Calculations on CrCu4F7 [R3m] with PBE+U yield a magnetic moment of 0.00 μB per atom. Calculations on ZrTiSi4 [F222] with optB86b-vdW yield a volume of 15.4 Å³ per atom. Calculations on CuAgO [Cmcm] (ε_biax = +1.5% in the (100) plane) with GGA-PBEsol yield a hole mass (harmonic mean over directions) of 0.877 m_e, an energy relative to the unstrained cell of 1.345 meV/atom and a mean in-plane stress, positive in tension of 1.217 GPa. Calculations on Hf4BNS2 [P-3m1] with r²SCAN (remark: doubtful: it includes the strain energy of another functional's geometry) yield a formation energy of -1.55 eV per atom. With GGA-PBE, we obtain for fluorite magnesium fluoride [Fm-3m] (-2% [110] uniaxial strain) a volume of 10.3 Å³ per atom. When unstrained MgF2 (P42/mnm) is measured, the volume is 10.88 Å³/atom (diffraction). With GGA-PBEsol, we obtain for zincblende gallium arsenide (+1.5% [110] uniaxial strain) (remark: doubtful: the gap is so narrow that the bands may be crossed or inverted) a calculated smallest direct gap of 0.042 eV. Experiment gives unstrained GaAs (F-43m) a band gap of 1.4 eV (300 K). With GGA-PBEsol, we obtain for Sn2CuAu [Imm2] (ε_biax = -1% in the (010) plane) a longest distance from Au to its first shell of neighbours of 2.894 Å and a strain normal to the (010) plane of 0.770 %. With r2SCAN+rVV10, we obtain for Al2GeSiO7 [Cm] a calculated band gap of 4.41 eV. Calculations on cubic SrVO3 [Pm-3m] (-0.5% biaxial strain in the (110) plane) with GGA-PBE yield a density of states within about 0.2 eV of the Fermi level of 0.341 states/eV per atom, an energy relative to the unstrained cell of 0.754 meV/atom and a mean in-plane stress, positive in tension of -1.838 GPa. With PBE0@PBE, we obtain for AlB5N4P2 [Cm] (external pressure of 4 GPa) a calculated band gap of 1.92 eV. Calculations on In3BAs3Bi [Amm2] with GGA-PBEsol yield a density of states within about 0.2 eV of the Fermi level of 0.316 states/eV per atom. Calculations on Cu2ZnSnS4 [I-42m] (+2.4% biaxial strain in the (100) plane, other dimensions held) with GGA-PBE (remark: doubtful) yield a mean in-plane stress, positive in tension of 3.145 GPa. With GGA-PBE, we obtain for rubidium molybdate [C2/m] (+2.25% uniaxial deformation along [100], cell otherwise fixed) a hole mass (harmonic mean over directions) of 4.424 m_e and a uniaxial stress, positive in tension of 0.802 GPa. Calculations on Sn2LaKO6 [P4/mmm] (external pressure of 5 GPa) with WC yield a calculated band gap of 1.27 eV. With MACE-MPA-0 (machine-learned potential), we obtain for NbHf2O6 [P-3m1] (-1.2% [0001] uniaxial strain) an energy relative to the unstrained cell of 0.724 meV/atom and a uniaxial stress, positive in tension of -1.798 GPa. Calculations on a freestanding sheet of Mo2Nb2S5Se3 with PW91 yield a density of states within about 0.2 eV of the Fermi level of 0.560 states/eV per atom. With GGA-PBEsol, we obtain for ilmenite-type magnesium metastannate (+0.75% [0001] uniaxial strain) a lattice constant a of 5.271 Å, a lattice constant c of 14.21 Å, a density of 5.568 g/cm³, a mean distance to the nearest neighbour of 2.046 Å, a shortest distance from Sn to its first shell of neighbours of 2.042 Å and a longest distance from Sn to its first shell of neighbours of 2.140 Å. As measured, unstrained MgSnO3 (ilmenite, R-3) has a = 5.25, c = 14.09 Å (X-ray diffraction). Calculations on GaHgHf [P-6m2] with GGA-PBE yield a density of 12.74 g/cm³, a mean distance to the nearest neighbour of 2.803 Å, a lattice constant a of 4.598 Å, a lattice constant c of 3.194 Å and a mean distance from the Hg site to its 3 nearest neighbours of 2.655 Å. Calculations on ordered In0.5Ga0.5As [R-3m] with GGA-PBE yield a density of states within about 0.2 eV of the Fermi level of 0.577 states/eV per atom. Calculations on Zn3Li2Te4 [P-43m] (ε_biax = -1.6% in the (111) plane) with PET-MAD-S 1.6 (machine-learned potential) yield an energy relative to the unstrained cell of 2.867 meV/atom and a mean in-plane stress, positive in tension of -1.164 GPa. Calculations on GaYMgO4 [I4mm] with HSE06@PBE yield a calculated band gap of 4.59 eV. With LDA, we obtain for BiSbO4 [Cmmm] (+1.6% biaxial strain in the (001) plane) a calculated smallest direct gap of 1.646 eV. Calculations on HfPb2GeSi2N8 [Cm] with GGA-PBEsol yield a density of 8.368 g/cm³, a mean distance to the nearest neighbour of 1.893 Å, a lattice constant a of 10.45 Å, a lattice constant b of 6.269 Å, a lattice constant c of 6.180 Å and a β of the conventional cell of 125.2 °. With LAK, we obtain for ordered Sc0.5Ga0.5N [Fd-3m] (remark: doubtful: it includes the strain energy of another functional's geometry) an energy relative to the R-3m order of 3.178 meV/atom. With LDA, we obtain for a freestanding sheet of Mo3S4Se2 (biaxial strain ε∥ = +1%) a lowest optical phonon at the zone centre (negative if imaginary) of 110.7 cm⁻¹. Calculations on Ti2SiGeO8 [Immm] (ε_biax = +1% in the (001) plane) with HSE yield a calculated band gap of 2.77 eV. Calculations on ScYN2 [C2/m] (ε_biax = +2% in the (001) plane) with PET-MAD-S 1.6+D3(BJ) (machine-learned potential) yield a volume of 13.3 Å³ per atom. Calculations on WMo3Se2Te6 [P3m1] (+1.5% uniaxial strain along [1-100]) with rev-vdW-DF2 yield a lattice constant a of 3.513 Å, a lattice constant c of 27.52 Å, a density of 7.950 g/cm³, a mean distance to the nearest neighbour of 2.674 Å, a shortest distance from Te to its first shell of neighbours of 2.720 Å and a longest distance from Te to its first shell of neighbours of 2.742 Å. With r²SCAN, we obtain for MnNa6O4 [P6_3mc] (remark: doubtful: it includes the strain energy of another functional's geometry) a formation energy of -1.48 eV per atom. Calculations on cesium peroxide [Immm] (+3% [001] uniaxial strain) with GGA-PBEsol yield a volume of 25.8 Å³ per atom. Experimentally, unstrained CsO (Immm) has a volume of 26.11 Å³/atom (diffraction). With GGA-PBE, we obtain for Au3La2Sb [Pmm2] a density of states within about 0.2 eV of the Fermi level of 0.535 states/eV per atom. Calculations on TiVO4 [I-4m2] (-1% biaxial strain in the (110) plane) with LDA yield a density of states within about 0.2 eV of the Fermi level of 0.538 states/eV per atom, a spin polarisation near the Fermi level of 88.01 % and a largest spin moment on one atom of 0.840 μB.